Simulation summary

DFT-PBEsol predicts that Fe8PtPdCo2 in No. 12 has a calculated band gap E_g of 0.0 eV.
MS1 gives SnThSe3 in No. 11 an average electron effective mass of 1.16 m₀.
DFT (LDA) gives C4H16Cl4FeN2 in No. 14 (at 1.5 GPa) a largest local spin magnetic moment μ_spin of 3.264 μB.
PET-OMAD-S (machine-learned potential) gives W3Ta2Ge in No. 65 (remark: without LO-TO splitting) a highest optical phonon frequency at Γ of 208 cm⁻¹.
DFT-HSE06 predicts that VNiAs in Pnma (+3% uniaxial strain along [100]) has a V/N of 13 Å3/atom.
DFT-r2SCAN gives CoSc5 in No. 12 (under biaxial strain of +1% in the (001) plane) a V/N of 22 Å3/atom.
PET-OMat-S (machine-learned potential) predicts that chalcopyrite ZnSnAs2 in I-42d has a V/N of 26 Å3/atom. Experimentally, it has a volume of 25.04 Å³/atom (diffraction).
HSE06+BSE gives Hf2PbSrO6 in No. 44 ((100) in-plane biaxial strain of +1.5%, no out-of-plane cell relaxation) a reflectance at 589 nm of 16.67 % and an index of refraction n for 589 nm light of 2.380.
DFT-r2SCAN gives PbSn4 in No. 164 an enthalpy of formation of 0.2 eV atom⁻¹.
DFT-r2SCAN predicts that MnTiO4 in No. 14 (under biaxial strain of -1% in the (001) plane) has a V/N of 10 Å3/atom.
TM gives L12 Pd3Sn in Pm-3m an enthalpy of formation of -0.6 eV atom⁻¹.
AM05 predicts that Mg5RhCu in P4/mmm has an enthalpy of formation of -0.1 eV atom⁻¹.